Simulation summary

orthorhombic La3NbO7 (Cmcm), -3.6% (001) biaxial strain, out-of-plane dimension fixed / PET-OMat-S (machine-learned potential) / elastic strain energy 37.99 meV atom⁻¹ / average in-plane stress (tensile positive) -12.09 GPa
trigonal SbPbBiO6 (P312) / LDA (VWN) / computed Eg (direct) 1.316 eV
MoTa2VO8 (Cm), +1% biaxial strain in the (001) plane / HSEsol / max. atomic spin moment ms 1.672 μB
orthorhombic SrSnO3 (Pnma), +1% uniaxial strain along [010] / revPBE+D3(BJ) / effective mass of electrons 0.40 mₑ
orthorhombic PbSiO3 (Cmcm) / r2SCAN+rVV10 / volume per atom 11.0 Å³ per atom; vs experiment: PbSiO3 (P2/c): volume = 14.79 Å³/atom (diffraction)
MoIr2B4 (Immm) / MACE-MPA-0 (machine-learned potential) (remark: doubtful: it relaxed to a cell whose proportions differ from the given one's by over 8%) / volume per atom 9.7 Å³ per atom
monoclinic MoCrBi4 (C2), [001] axis strained uniaxially by +1% / PET-OMat-S (machine-learned potential) / volume per atom 26.9 Å³ per atom
trigonal ordered Na0.5Li0.5S (P3m1), +1.5% (0001) biaxial strain, out-of-plane dimension fixed / GW (G0W0 from PBE) / computed Eg (direct) 2.839 eV
Sc2InAlN4 (R3m), R3m order with 30% unlike pairs / DFT-PBEsol / direction-averaged hole mass mh (harmonic mean) 0.623 mₑ / relative energy vs. the R-3m ordering with 40% heteroatomic pairs -6.920 meV atom⁻¹
tetragonal TiVO4 (I-4m2) / DFT-HSE06 / computed electronic band gap 0.00 eV
trigonal Fe2Ni (P-3m1), under biaxial strain of -1% in the (0001) plane / DFT-PBE / unit-cell parameter a 2.496 Å / cell length c 6.306 Å / density 8.314 g/cc / mean nearest-neighbour (NN) spacing 2.496 Å / distance from nickel to the closest atom in its first coordination shell 2.496 Å / longest Ni–neighbour distance in the first coordination sphere 2.522 Å
tetragonal ReRh (P4/mmm) / DFT-r2SCAN / density of electronic states g(E) within roughly 0.2 eV on either side of the Fermi level 0.884 states/eV per atom / mean magnitude of the group velocity on the Fermi surface 5.217 10⁵ m/s
InGaAlP3 (Cm), +0.8% biaxial strain in the (100) plane / rev-vdW-DF2 / computed Eg (direct) 1.509 eV
orthorhombic TiTaAl4 (Imma) / MACE-MPA-0 (machine-learned potential) / bulk modulus B 141 GPa
NaSbN2 (R-3m) / LDA (VWN) / computed Eg (direct) 1.945 eV
alpha-quartz GeO2 (P3_221) / PW91 / volume per atom 14.0 Å³ per atom; vs experiment: volume = 13.53 Å³/atom (diffraction)
orthorhombic HgInNiO4 (Imma) / PBE+U / magnetic moment 0.14 μ_B/atom
orthorhombic ordered PdGe0.5Si0.5 (Pmn2_1), under biaxial strain of +2% in the (100) plane / DFT-PBEsol / unit-cell parameter a 3.359 Å / cell parameter along the b axis 5.802 Å / cell length c 6.279 Å / density 8.510 g/cc / mean nearest-neighbour (NN) spacing 2.480 Å / distance from silicon to the closest atom in its first coordination shell 2.439 Å
tetragonal In4P2AsSb (P-4m2), under biaxial strain of +1.5% in the (001) plane / GFN1-xTB (tight binding) / elastic strain energy 2.176 meV atom⁻¹ / average in-plane stress (tensile positive) 0.800 GPa
tetragonal KGdRu2S6 (P4/mmm) / DFT-r2SCAN / density of electronic states g(E) within roughly 0.2 eV on either side of the Fermi level 0.740 states/eV per atom / spin polarisation of the electronic states near the Fermi level -5.34 %
tetragonal Sr2NbZrO6 (P4/mmm), under 5 GPa / DFT-PBEsol / relative volume variation -2.668 %
NiWO4 (P2/c), spins alternating (001) planes / DFT-r2SCAN / density 7.971 g/cc / mean nearest-neighbour (NN) spacing 1.883 Å
cubic InPt (Pm-3m) / DFT-PBE / volume per atom 18.4 Å³ per atom
trigonal Fe2PdMn (P3m1) / DFT-r2SCAN (remark: not the ground state) / magnetic moment 2.33 μ_B/atom
zinc blende Si0.5Sn0.5 / revPBE (remark: doubtful: the gap is so narrow that the bands may be inverted) / direction-averaged hole mass mh (harmonic mean) 0.039 mₑ
rhombohedral La2GaAlO6 (R-3) / DFT (LDA) / ΔHf -3.39 eV atom⁻¹
SnTiN2 (R-3m), at 5 GPa / DFT-PBEsol / volume per atom 11.7 Å³ per atom
cubic ordered Ge0.125Si0.875 (P-43m), under biaxial strain of -0.75% in the (001) plane / DFT (LDA) / lowest q = 0 optical phonon frequency ν_opt (minus sign if imaginary) 108.7 cm⁻¹
Ca2BiTaO6 (Pmm2) / DFT-PBEsol / effective mass of electrons 2.37 mₑ
tetragonal LiBiSe2 (P4mm) / DFT-PBE (remark: without LO-TO splitting) / highest Γ-point phonon frequency 198 cm⁻¹
trigonal ZrTaNb2N4 (P3m1), +2.4% (0001) biaxial strain, out-of-plane dimension fixed / DFT-PBE / density of electronic states g(E) within roughly 0.2 eV on either side of the Fermi level 0.253 states/eV per atom
PbSnSe2Te, sheet / MACE-MPA-0 (machine-learned potential) (remark: doubtful: it includes the strain energy of another functional's geometry) / ΔHf -0.30 eV atom⁻¹